Formula	Space group	Functional	Volume per atom [Å^3/atom]	observed
orthorhombic Ir6InSn2B3	#51	r2SCAN meta-GGA	14.2	-
cubic Li2Pt3	#212	r2SCAN meta-GGA	13.5	-
triclinic LiSr5GdMg5O12	#2	r2SCAN meta-GGA	13.0	-
hexagonal NdSiC6	#191	r2SCAN+D4	11.8	-
Zn2Ti3O8	P4332	r2SCAN+U	11.3	-
ilmenite cadmium titanate	-	r2SCAN meta-GGA	11.8	volume 11.85 Å³/atom (diffraction)
rhombohedral KLa12Sn2VO24	#146	r2SCAN meta-GGA	17.4	-
GeTa2O6	Cc	r2SCAN+rVV10	12.5	-
cubic barium zinc tungstate (Ba2ZnWO6)	#225	r2SCAN+rVV10	13.3	volume 13.37 Å³/atom (diffraction)
orthorhombic La4Bi2MgO4	#64	r2SCAN meta-GGA	21.3	-
cubic MoZn12	#204	r2SCAN meta-GGA	15.2	-
monoclinic scandium vanadate (ScVO4)	#15	r2SCAN+rVV10	10.2	ScVO4 (I41/amd): volume 11.79 Å³/atom (296 K, diffraction)